| Crystal | Space group | System | Theory | Remark | Calculated smallest direct gap [eV] | measured |
|---|---|---|---|---|---|---|
| SrGa$_{2}$As$_{2}$ | P2$_{1}$/c, monoclinic | -1% biaxial strain in the (001) plane | HSE06@PBE | - | 1.856 | - |
| monoclinic lithium sulfate | - | -2.25% uniaxial strain along [010] | r2SCAN | - | 7.005 | - |
| ordered Hg$_{0.5}$Cd$_{0.5}$Se$_{0.5}$Te$_{0.5}$ | Pmm2, orthorhombic | - | r2SCAN | doubtful: the gap is so narrow that the bands may be crossed or inverted | 0.086 | - |
| LiAl$_{5}$S$_{8}$ | F$\bar{4}$3m, cubic | - | PBE0 | - | 3.912 | - |
| orthorhombic ZnSiN2 | Pna21 | +1.5% uniaxial strain along [100], other dimensions held | HSE06@PBE | - | 5.126 | - |
| alpha-TeO2 | P41212 | -1.2% uniaxial strain along [110] | HSE06@PBE | - | 4.184 | unstrained TeO2 (alpha-TeO2 (paratellurite), P41212): smallest direct gap = 3.79 eV (powder, diffuse reflectance spectroscopy) |
| InGa$_{2}$P$_{3}$ | Imm2, orthorhombic | at 4 GPa | PBEsol | - | 1.522 | - |
| SnIn$_{2}$ZrO$_{6}$ | R32, rhombohedral | - | HSE06@PBE | - | 2.730 | - |
| NaAuBr$_{2}$ | R$\bar{3}$m, rhombohedral | - | PBEsol | - | 0.820 | - |
| Ga3AlN4 | P-43m | +1% biaxial strain in the (001) plane | PBE0@PBE | - | 4.179 | Ga3AlN4 (alloy, P63mc): band gap = 3.95 eV (film, 106 nm, 300 K, spectroscopic ellipsometry) |
| ordered K$_{1.5}$Na$_{0.5}$SeO$_{4}$ | P$\bar{3}$m1, trigonal | on the lattice of K3NaS2O8 | HSE06@PBE | - | 6.186 | - |
| Ge$_{3}$S$_{2}$Se | P$\bar{3}$m1, trigonal | - | PBE0@PBE | doubtful: the step to a band edge, which was taken from another method's bands, may not hold here | 0.296 | - |
| GeSiN$_{2}$O | Cc, monoclinic | - | PBEsol | - | 3.812 | - |
| Y$_{2}$O$_{2}$Se (yttrium oxyselenide) | P$\bar{3}$m1, trigonal | - | HSE06@PBE | - | 3.355 | - |
| CdPSe$_{3}$ | R$\bar{3}$, rhombohedral | +2% biaxial strain in the (0001) plane | r2SCAN+D4 | - | 1.772 | - |
| ordered Ga$_{0.5}$Al$_{0.5}$N | P3m1, trigonal | +1.5% biaxial strain in the (0001) plane | HSE06@PBE | - | 3.607 | - |
| ordered Mg$_{0.5}$Cd$_{0.5}$F$_{2}$ | Cmmm, orthorhombic | +3% biaxial strain in the (010) plane, other dimensions held | HSE06 | - | 6.394 | - |
| CuGaI$_{4}$ | I$\bar{4}$, tetragonal | +1.5% biaxial strain in the (001) plane | HSEsol | - | 2.906 | - |
| ScGe2SbS5 | P3m1 | - | rev-vdW-DF2 | - | 0.836 | - |
| HfSnO$_{4}$ | P4/mmm, tetragonal | at 8 GPa | AM05 | - | 0.994 | - |
| Sr2TiSnO6 | P4/mmm | +2.25% shear strain between [110] and [001] | PBEsol | - | 3.055 | - |
| BiSbSe$_{2}$Te | - | ultrathin sheet, +1% uniaxial strain along a shortest lattice vector | HSE06 | - | 1.643 | - |
| ordered Ge$_{0.75}$Si$_{0.25}$O$_{2}$ | C2/m, monoclinic | -2.4% uniaxial strain along [001], other dimensions held | r2SCAN | - | 3.426 | - |
| ZrO2 | P42/nmc | +3% uniaxial strain along [001] | GW (G0W0@PBE) | - | 5.750 | ZrO2 (tetragonal, P42/nmc): smallest direct gap = 5.87 eV (film, nanostructure, 5 nm layers in Al2O3 nanolaminate, Al2O3 absorption subtracted, optical transmission and reflection) |